Simulation summary

## HgZnS2 (P3m1, #156)
AM05 results
calculated band gap: 0.48 eV

## TaW2, (10-10)-oriented slab, t_film ≈ 8 Å, surface ∥ parent {211}_cubic
GGA-PBEsol results
calculated band gap: 0.00 eV

## rhombohedral SbI3 (R-3), sheet, 2 layers
PBE+D3(BJ) results
calculated band gap: 2.09 eV
expt.: bulk SbI3 (R-3): band gap 2.3 eV

## Al2GaB3N3P3 (P-62m, #189)
HSE06@PBE results
calculated band gap: 0.52 eV

## WMoTe4, 2D slab
MS2 results
calculated band gap: 0.00 eV

## (1 1 0) SrCaSbI surface (P4/mmm, #123), 9.9-Å-thick slab
HSE06+D4 results
calculated band gap: 1.02 eV

## YScN2 (C2/m)
HSEsol results
remark: doubtful: the step to a band edge, which was taken from another method's bands, may not hold here
calculated band gap: 0.86 eV

## GeBiSbTe4 (R3m), sheet, 1 layer
HSE results
calculated band gap: 1.19 eV
expt.: bulk GeBiSbTe4 (trigonal, R-3m): band gap 0.2 eV

## (0 1 0) barium diselenide surface (C2/c, #15), 7.2-Å-thick slab
HSE06@PBE results
calculated band gap: 1.61 eV

## HfO2 (Pca21), (100) surface, 7.8 Å film
vdW-DF-cx results
calculated band gap: 4.08 eV
expt.: bulk HfO2 (phase not stated): band gap 5.65 eV (indirect)

## MoCrO5S (Pm, #6), 2D slab, 1-layer slab
HSEsol results
remark: doubtful
calculated band gap: 2.39 eV

## rhombohedral bismuth iodide, 2D slab, thickness of 2 layers
DFT-LDA results
calculated band gap: 2.32 eV
expt.: BiI3 (6-layer polytype, R-3): band gap 2.8 eV (film, 1 layer, scanning tunnelling spectroscopy)

## GeSb2Se4 (R3m, #160), 2D slab, 1-layer slab
DFT-LDA results
remark: doubtful: the gap is so narrow that the bands may be crossed or inverted
calculated band gap: 0.04 eV

## (11-20) PbSnSeTe surface (R3m, #160), 8.8-Å-thick slab
HSE06@PBE results
calculated band gap: 1.17 eV

## SnGeSi8C10 (C222, #21)
PW91 results
calculated band gap: 1.36 eV

## Mo2Te3S (Cm, #8), 2D slab, thickness of 2 layers
r2SCAN+rVV10 results
calculated band gap: 0.72 eV

## CSi3O8 (P-4, #81)
GGA-PBEsol results
calculated band gap: 6.25 eV

## Lu4S5O (C2, #5)
r²SCAN results
calculated band gap: 2.74 eV

## TiWCN (P3m1)
GGA-PBEsol results
calculated band gap: 0.00 eV

## phenacite-type germanium(IV) nitride
HSE06@PBE results
calculated band gap: 3.63 eV

## (0 1 0) Ga3P2Sb surface (Imm2, #44), 18.2-Å-thick slab
r2SCAN+rVV10 results
calculated band gap: 0.68 eV
expt.: Ga3P2Sb (alloy, F-43m): band gap 1.7 eV (film, spectroscopic ellipsometry)

## (11-20) InGaNAs surface (P3m1, #156), 7.4-Å-thick slab
DFT-LDA results
calculated band gap: 0.33 eV

## Cs2H2SeSO8 (Pc, #7)
PBE0@PBE results
calculated band gap: 6.80 eV

## Sn2ZrTiO6 (P4mm, #99)
DFT-LDA results
calculated band gap: 1.47 eV